Q: What does MACE-MPA-0 (machine-learned potential) give for orthorhombic Ta$_{3}$CN$_{2}$ (Amm2)?
A: The V/N is 12 Å3/atom.

Q: What does GGA-PBE give for orthorhombic Cd$_{2}$ZnTe$_{3}$ (Imm2) (uniaxial [001] strain of +1.5%)?
A: The V/N is 34 Å3/atom.

Task: estimate the EAM (force field) result for WCo (Pm-3m).
Answer: V/N 14 Å3/atom

Q: What does PET-MAD-S 1.6 (machine-learned potential) give for trigonal TiCrAlC (P$\bar{3}$m1)?
A: The V/N is 12 Å3/atom.

Q: What does PET-OMat-S (machine-learned potential) give for SnSi2CGe2 (Imm2)?
A: The V/N is 20 Å3/atom.

Task: estimate the CHGNet 0.3.0 (machine-learned potential) result for tetragonal Ba$_{2}$RuNbO$_{6}$ (P4/mmm).
Answer: V/N 14 Å3/atom

Task: estimate the PBE+D3(BJ) result for cubic SnC$_{7}$ (P$\bar{4}$3m).
Answer: V/N 8 Å3/atom

Q: What does PET-OMat-S (machine-learned potential) give for CsCl-type LiAg (Pm-3m)?
A: The V/N is 16 Å3/atom.
As measured, it has a volume of 15.90 Å³/atom (diffraction).

Task: estimate the rev-vdW-DF2 result for WMo3SeTe7 (P3m1).
Answer: V/N 25 Å3/atom

Q: What does PET-OMat-S (machine-learned potential) give for Hf2NiCu (Amm2) (+1.6% biaxial strain in the (010) plane)?
A: The V/N is 17 Å3/atom.

Q: What does revTPSS give for cubic CsRbPtI$_{6}$ (F$\bar{4}$3m) (ε$_{biax}$ = -2.4% in the (111) plane)?
A: The V/N is 41 Å3/atom.

Task: estimate the PET-MAD-S 1.6 (machine-learned potential) result for CsCl-type potassium bromide (under an applied pressure of 8 GPa).
Answer: V/N 24 Å3/atom
When KBr (Fm-3m) at ambient pressure is measured, the volume is 35.69 Å³/atom (diffraction).

Q: What does MACE-MPA-0 (machine-learned potential) give for rhombohedral GePb$_{9}$ (R3m)?
A: The V/N is 40 Å3/atom.

Task: estimate the vdW-DF2 result for CdI2-type hafnium diselenide.
Answer: V/N 28 Å3/atom

Q: What does r²SCAN give for CoNiCuAl3 (Amm2)?
A: The V/N is 12 Å3/atom.

Q: What does Stillinger-Weber (force field) give for tetragonal ordered ZnS$_{0.2}$Se$_{0.8}$ (I$\bar{4}$m2)?
A: The V/N is 22 Å3/atom.

Q: What does GGA-PBE give for tetragonal CoNiSi$_{4}$ (P4/mmm) (uniaxial [001] strain of -2%)?
A: The V/N is 13 Å3/atom.

Q: What does r²SCAN give for δ-titanium dihydride (Fm$\bar{3}$m)?
A: The V/N is 7 Å3/atom.
In experiments on it, the volume is 7.42 Å³/atom (diffraction).

Q: What does optB88-vdW give for monoclinic ordered MoSe$_{1.25}$Te$_{0.75}$ (Cm)?
A: The V/N is 24 Å3/atom.

Task: estimate the PW91 result for tetragonal RuIr (P4/mmm) (ε$_{biax}$ = +2.25% in the (001) plane).
Answer: V/N 15 Å3/atom

Q: What does PET-OMat-S (machine-learned potential) give for tetragonal Mg$_{2}$RuRhNi$_{4}$C$_{2}$ (I4/mmm)?
A: The V/N is 12 Å3/atom.

Task: estimate the MACE-MPA-0 (machine-learned potential) result for orthorhombic Pb$_{2}$SnS$_{2}$Se (Imm2) (ε$_{biax}$ = -1.5% in the (001) plane).
Answer: V/N 27 Å3/atom

Q: What does GGA-PBEsol give for tetragonal Mg$_{4}$MnO$_{5}$ (I4/mmm) (ε$_{biax}$ = -1% in the (001) plane)?
A: The V/N is 9 Å3/atom.

Task: estimate the GGA-PBE result for SrV2Rh2 (Fddd).
Answer: V/N 20 Å3/atom